Simulation summary

LAK predicts that IrSe$_2$ (Pnma) has a lattice constant a of 21.389 Å, a lattice constant b of 3.807 Å and a lattice constant c of 6.059 Å. In experiments on it, a = 20.94, b = 3.74, c = 5.93 Å (diffraction, on the paper's own axes).
optB86b-vdW predicts that dimorphite (As4S3) (Pnma) has an elastic constant C33 of 15.6 GPa, an elastic constant C44 of 8.5 GPa and an elastic constant C66 of 7.5 GPa.